Task: estimate the r2SCAN+rVV10 with HSE06 band edges result for the Cu_i defect in orthorhombic palladium iodate (Pd(IO3)2) [Pbca] (chemical potential limit: equilibrium with host decomposition phases).
Answer: defect formation energy E^f for a mid-gap Fermi level 2.62 eV

Task: estimate the HSE06 result for a rhombohedral RhNiF6(0001) slab [R-3] (Ni-terminated, with 3 F beneath, from the bulk band edges).
Answer: CBM depth below vacuum 9.35 eV

Task: estimate the r²SCAN result for the (110) surface of Co2ZrAl [Fm-3m] (ending in Co2ZrAl over Co2ZrAl).
Answer: surface energy per unit area 2.22 J m-2

Q: What does r²SCAN give for a hexagonal Al3ScC3(0001) slab [P63/mmc] (terminated by half a layer of Sc, with C beneath)?
A: The E_vac − EF is 2.04 eV.

Q: What does HSE06 give for the (10-12) surface of CuAuGa2O4 [P-6m2] (ending in half a plane of O over AuO, from the bulk band edges)?
A: The VBM depth below vacuum is 6.22 eV.

Q: What does r2SCAN with HSE06 band edges give for the N_Al defect in monoclinic Al7GaN8 [Cm] (Wyckoff site 4b, x = 0.25, y = 0.25, z = 0.5) (remark: further charges may be stable)?
A: The charge-state transition level (3-/-) referenced to the VBM is 3.93 eV and the charge-state transition level (3-/-) under the CBM is 1.30 eV.

Q: What does DD-RSH-CAM give for the V_O defect in tetragonal Cu2La2O2TeS [P4mm] (remark: further charges may be stable)?
A: The charge-state transition level (+/2+) referenced to the VBM is 0.73 eV, the charge-state transition level (+/2+) under the CBM is 1.86 eV, the charge-state transition level (0/+) referenced to the VBM is 1.73 eV and the charge-state transition level (0/+) under the CBM is 0.85 eV.

Task: estimate the r²SCAN result for cubic rhenium monosilicide (ReSi) [P213].
Answer: Re–Si nearest-neighbor distance 2.39 angstrom

Task: estimate the r2SCAN with HSE06 band edges result for MgZrN2 [I41/amd].
Answer: p-type Fermi-level pinning energy relative to the valence band maximum 1.23 eV and EC − EF at the n-type dopability limit -0.59 eV

Q: What does r2SCAN+rVV10 give for a configurationally random alloy of Sc2Te1.875S1.125 [Fddd]?
A: The volume is 26.3 Å3/atom.

Task: estimate the HSE06 result for the (101) surface plane of tetragonal copper aluminum diselenide (CuAlSe2) [P42/m] (Se-terminated, with AlSe beneath, from the bulk band edges).
Answer: VBM depth below vacuum 6.52 eV

Task: estimate the r2SCAN with HSE06 band edges result for the Bi_i defect in monoclinic Bi2Ba2O5 [P21/c] (remark: further charges may be stable).
Answer: zero-phonon line (ZPL) for electron capture at q = +2 1.48 eV, reorganisation energy λ for electron capture by a centre of charge +2 0.73 eV, average phonon energy for electron capture in charge state +2 38 meV, classical electron capture barrier ΔEb (initial charge +2) 0.19 eV, photoluminescence peak energy for radiative recombination of a conduction-band electron with the defect in charge state +2 0.75 eV and PL FWHM (300 K, electron capture, initial charge +2) 0.50 eV

Q: What does r2SCAN+rVV10 give for a configurationally random alloy of (Bi0.861Au0.139)2Se3 [R-3m] (remark: Its Au was calculated without spin, though such an ion may have a moment. In our three tests the state with spin was the lower, so these values may be a wrong state's)?
A: The ΔE_mix is 38.1 meV per atom, the symmetric Margules parameter W is 0.796 eV per shared site, the ρ is 7.57 g/cm³ and the (V − V_Vegard)/V_Vegard is 3.0 %.

Q: What does r2SCAN with HSE06 band edges give for In on Cd's site in CdGeAsP [Cc] (in the growth that favours it most) (remark: further charges may be stable)?
A: The defect formation energy E^f for a mid-gap Fermi level is 0.22 eV.

Q: What does r²SCAN give for a trigonal WSc2Ba3O9(01-11) slab [P-3m1] (Sc2WO6-terminated, with O beneath, from the bulk band edges)?
A: The VBM depth below vacuum is 5.97 eV.

Q: What does r²SCAN give for the (100) surface of Co4Ga3Al [P4/mmm] (ending in half a plane of Co over Ga3Al)?
A: The E_vac − EF is 4.36 eV.

Q: What does HSE06 give for a configurationally random alloy of (Ga0.9375Lu0.0625)2O3 [C2/m]?
A: The calculated energy band gap is 4.17 eV.

When LiKTe (P4/nmm) is measured, the volume is 30.12 Å³/atom (diffraction).
Task: estimate the r2SCAN+rVV10 result for tetragonal LiKTe [P4/nmm].
Answer: volume 29.4 Å3/atom

Q: What does r²SCAN give for a hole trapped by its own lattice distortion in hexagonal TaLiO2 [P63/mmc] (remark: no self-trapped carrier was found)?
A: The polaron binding energy is 0.00 eV.

Q: What does r2SCAN+rVV10 give for a hole trapped by its own lattice distortion in orthorhombic yttrium(III) selenide (Y2Se3) [Fddd] (remark: no self-trapped carrier was found)?
A: The polaron binding energy is 0.00 eV.

Q: What does r2SCAN with HSE06 band edges give for the O_N defect in monoclinic Ga2Ca3N4 [C2/c] (8f site at (0.16, 0.08, 0.57))?
A: The no. of unpaired electrons for defect charge +1 is 0.00 and the no. of unpaired electrons for defect charge 0 is 1.

Task: estimate the r2SCAN with HSE06 band edges result for tetragonal BeGeN2 [I-42d].
Answer: p-type Fermi-level pinning energy relative to the valence band maximum 1.08 eV and EC − EF at the n-type dopability limit 1.28 eV

Q: What does r²SCAN give for the (100) surface of PbO2 [Pnma] (ending in O over O and Pb)?
A: The E_vac − EF is 7.15 eV.

Task: estimate the HSE06 result for a configurationally random alloy of W(S0.7435O0.2565)2 [R3m].
Answer: calculated Eg^SOC 1.67 eV, calculated minimum direct band gap over the sampled k-points 2.59 eV and calculated band-gap bowing -0.44 eV

Q: What does r2SCAN+rVV10 give for a tetragonal Bi2ZnSr(103) slab [I4/mmm] (Bi-terminated, with Bi and Zn beneath)?
A: The E_vac − EF is 4.14 eV.

Q: What does r²SCAN give for In_i diffusion in wurtzite beryllium oxide (q=+3) (remark: In r2SCAN a form with the displaced host atom further from the guest, or the host further rearranged, lies up to 0.2 eV below the lowest compact form)?
A: The migration energy in the (0 0 1) plane is 2.36 eV and the three-dimensional diffusion barrier (upper limit) is 2.41 eV.

Q: What does r²SCAN give for a random alloy of Cu2Zn0.75Co0.25GeS4 [I-42m]?
A: The volume is 18.4 Å3/atom.

Q: What does r²SCAN give for a tetragonal ZnCu2Sr2O2S2(001) slab [I4/mmm] (terminated by half a layer of S, with Sr beneath, from the bulk band edges)?
A: The VBM depth below vacuum is 4.21 eV.

Q: What does r²SCAN give for a configurationally random alloy of Cd0.233Mg0.767CN2 [R-3m]?
A: The ΔEf is -0.58 eV/atom.

Task: estimate the r2SCAN+rVV10 result for a rhombohedral BiSb2Te4(10-11) slab [R-3m] (Te-terminated, with Sb, Te and Bi beneath).
Answer: direction-averaged surface stress (tensile positive) 0.7 N/m

Task: estimate the r²SCAN result for the (01-1) surface of Nb3S5 [P1] (ending in 5 S over 5 Nb, 5 S and Nb).
Answer: E_vac − EF 6.12 eV

Task: estimate the r2SCAN with HSE06 band edges result for the V_N defect in orthorhombic InMg2PN4 [Pmn21] (Wyckoff site 4b, x = 0.21, y = 0.82, z = 0.1).
Answer: emission FWHM at 300 K for hole capture in charge state 0 0.49 eV